Simulation summary

As measured, unstrained PbSe (Fm-3m) has a band gap of 0.27 eV (powder, diffuse reflectance).
Task: estimate the B3LYP result for rock-salt PbSe [Fm-3m] (-3.6% uniaxial deformation along [111]).
Answer: theoretical band-gap energy 1.13 eV

Q: What does HSE06 give for PdCuZnAl [F-43m]?
A: The theoretical band-gap energy is 0.00 eV.

Q: What does WC give for Ba2HfTaO6 [Fm-3m]?
A: The theoretical band-gap energy is 0.00 eV.

Q: What does HSE06 give for GaCd2LiS4 [I-42m] (fixed LiZn2GaS4 cell)?
A: The theoretical band-gap energy is 3.47 eV.

Task: estimate the GGA-PBEsol result for MgSi2O5 [Cmcm] (on the lattice of MgTi2O5).
Answer: theoretical band-gap energy 2.81 eV

Q: What does HSE06 give for PbAs2Te4 [R-3m]?
A: The theoretical band-gap energy is 0.77 eV.

Task: estimate the HSE06 result for Sr2SH2 [P-3m1] (remark: doubtful: two programs disagree under PBEsol).
Answer: theoretical band-gap energy 2.83 eV

Q: What does r²SCAN+rVV10 give for Sn2As2STe4 [P-3m1] (fixed Sn2Sb2STe4 cell)?
A: The theoretical band-gap energy is 0.37 eV.

Task: estimate the HISS result for GaTlK2Se6 [Cm].
Answer: theoretical band-gap energy 1.04 eV

Task: estimate the HSE06 result for GaAlTa8Ge2 [P422].
Answer: theoretical band-gap energy 0.00 eV

Q: What does evGW0@PBEsol give for AgHS [Aem2] ((100) in-plane biaxial strain of -0.75%)?
A: The theoretical band-gap energy is 3.25 eV.

Task: estimate the GGA-PBEsol result for Ag3YGe [P4mm].
Answer: theoretical band-gap energy 0.00 eV

Task: estimate the HSE06 result for WZnMgCaO6 [R3].
Answer: theoretical band-gap energy 4.67 eV

Q: What does HISS give for Ga2MoNaF6 [Fm-3m]?
A: The theoretical band-gap energy is 3.19 eV.

Task: estimate the RS-DDH result for AlBAs2 [P-4m2] (+1.5% biaxial strain in the (001) plane, other dimensions held).
Answer: theoretical band-gap energy 1.19 eV

Task: estimate the GGA-PBEsol result for Ga2MgGeN4 [I-42m] (fixed MgAl2GeN4 cell).
Answer: theoretical band-gap energy 2.40 eV

Task: estimate the HSE06+D3 result for ZrSe2Br2 [C2/m].
Answer: theoretical band-gap energy 2.07 eV

Q: What does HSE06 give for Cu2AgAsSe4 [I-42m] (fixed AgCu2AsS4 cell)?
A: The theoretical band-gap energy is 0.87 eV.

Task: estimate the HISS result for V4W3Ta2 [P-3m1].
Answer: theoretical band-gap energy 0.00 eV

Q: What does AM05 give for CuRu [Pmma]?
A: The theoretical band-gap energy is 0.00 eV.

Q: What does LDA give for KSc2F7 [Cmmm]?
A: The theoretical band-gap energy is 5.76 eV.

Q: What does revM11 give for P2Se [P21/m] ((001) in-plane biaxial strain of -1.5%)?
A: The theoretical band-gap energy is 4.37 eV.

Task: estimate the rMGGAC result for PdTeO3 [P21/m].
Answer: theoretical band-gap energy 0.96 eV

Q: What does HSE03 give for La2Ba2AsP [Imma]?
A: The theoretical band-gap energy is 0.00 eV.